{"compound": "rutile germanium dioxide", "system": "Ga_Ge, sublattice concentration 1/8", "method": "PBEsol", "theoretical largest gap near EF [eV]": 1.754, "theoretical energy gap between occupied and unoccupied states [eV]": 0.000, "measured": "undoped GeO2 (rutile, P42/mnm): band gap = 4.68 eV"}
{"compound": "Mn2Fe3", "system": "(100) film, about 10 Å thick ({211} on the underlying cubic axes), with Co for the outermost Mn", "method": "LDA", "remark": "doubtful: the cells may be in different spin or electronic states, so their differences needn't come from the stated change", "near-Fermi-level density of states (DOS, window half-width ≈ 0.2 eV) [states/eV per atom]": 1.624}
{"compound": "Ge2 Hf1 Te8 Ti1", "space_group": "No. 8", "system": "neutral V_Ge (next to 3 Te and 1 Ti), pure-element reservoirs, 36-atom supercell", "method": "LDA", "remark": "doubtful: it includes the strain energy of another functional's geometry", "E_form [eV]": 1.69}
{"compound": "InGa2P2Sb", "space_group": "P3m1", "system": "(11-20) surface, 4.1 Å film", "method": "PBEsol", "ionization energy [eV]": 5.35}
{"compound": "MgAg3", "system": "(111) film, about 9 Å thick, with Li for the outermost Ag", "method": "PBEsol", "remark": "doubtful", "near-Fermi-level density of states (DOS, window half-width ≈ 0.2 eV) [states/eV per atom]": 0.467}
{"compound": "Mo1 S3 Se1 W1", "space_group": "No. 156", "system": "neutral Se_S (site 3 of 3), 24-atom simulation cell", "method": "r²SCAN+D3(BJ)", "mean outward relaxation of the nearest neighbours around the defect [angstrom]": 0.025, "max. displacement of host atoms [angstrom]": 0.026}
{"compound": "Ge1 O16 Si6 Sn1", "space_group": "No. 69", "method": "PBE+D3(BJ)", "average electron effective mass [m_0]": 0.37}
{"compound": "Sn6Ge8Si3C3", "space_group": "Pm", "method": "r2SCAN", "remark": "doubtful: it includes the strain energy of another functional's geometry", "formation energy from the elements [eV/atom]": 0.44}
{"compound": "sodium tetraselenophosphate (001)", "space_group": "No. 114", "system": "11.2 Å thin film", "method": "PBE0@PBE", "electron affinity χ [eV]": 3.28}
{"compound": "boron nitride", "space_group": "No. 42", "system": "nanosheet, 5-layer", "method": "rev-vdW-DF2", "ionization energy [eV]": 5.86}
{"compound": "anatase-type ZrO2", "space_group": "I41/amd", "system": "(100) surface, 4.0 Å film", "method": "PBE", "electron affinity χ [eV]": 3.07, "measured": "ZrO2 (phase not stated): electron affinity = 2.5 eV"}
{"compound": "Ca1 Sb2 Zn2", "system": "(10-11) surface slab, ~14 Å thick, outermost Zn replaced by Mg", "method": "PBE", "ionization energy [eV]": 3.49}
{"compound": "F6 Ge1 Na1 Tl1 (110)", "space_group": "No. 216", "system": "8.8 Å thin film", "method": "LDA", "ionization energy [eV]": 7.93}
{"compound": "Hf4S4Te3Se", "space_group": "Cm", "method": "PBE+D3(BJ)", "formation energy from the elements [eV/atom]": -1.30}
{"compound": "Bi1 Cr2 O6 Sb1", "space_group": "No. 146", "method": "PBE", "remark": "doubtful: the cell and its end members may not have kept one structure", "alloy formation enthalpy from the R32 parent compounds BiCrO₃ and SbCrO₃ [meV/atom]": -4.723}
{"compound": "Al1 In1 O3 (10-10)", "space_group": "No. 194", "system": "5.6 Å thin film", "method": "optB88-vdW", "theoretical VBM–CBM gap [eV]": 1.55}
{"compound": "O8 Ti1 V3", "space_group": "No. 8", "system": "neutral Va_V (11-fold site), 36-atom simulation cell", "method": "PBE", "remark": "doubtful: the result may have an error that comes from the set-up or the analysis", "mean outward relaxation of the nearest neighbours around the defect [angstrom]": 0.076}
{"compound": "tetragonal CsO2", "space_group": "I4/mmm", "system": "(001) surface, 7.1 Å film", "method": "r2SCAN", "work function [eV]": 4.17}
{"compound": "ZnCd2Se2Te", "space_group": "P3m1", "system": "neutral Se vacancy (next to 3 Cd and 1 Zn), 24-atom cell, from the pure elements", "method": "PET-MAD-S 1.6 (machine-learned potential)", "E_form [eV]": 3.31}
{"compound": "C2 Hf1 Zr1 (11-20)", "space_group": "No. 166", "system": "8.3 Å thin film", "method": "LDA", "near-Fermi-level density of states (DOS, window half-width ≈ 0.2 eV) [states/eV per atom]": 0.420}
{"compound": "Cd1 Hg1 S1 Te1", "space_group": "No. 156", "method": "PBEsol", "remark": "doubtful", "polycrystalline shear modulus in the Voigt-Reuss-Hill approximation [GPa]": 12.85, "VRH Young's modulus [GPa]": 35.42, "elastic stiffness constant C11 [GPa]": 65.46, "elastic stiffness constant C12 [GPa]": 43.51, "elastic stiffness constant C13 [GPa]": 34.58, "elastic stiffness constant C33 [GPa]": 81.03}
{"compound": "Al1 Th2", "space_group": "No. 140", "method": "MACE-MPA-0 (machine-learned potential)", "formation energy from the elements [eV/atom]": -0.23}
{"compound": "reidite (zirconium silicate)", "space_group": "No. 88", "method": "PBE", "average volume per atom [Å^3/atom]": 10.1, "measured": "volume = 9.81 Å³/atom (diffraction)"}
{"compound": "Bi1 In6 P3 Sb2", "space_group": "No. 8", "method": "PBEsol", "average volume per atom [Å^3/atom]": 30.3}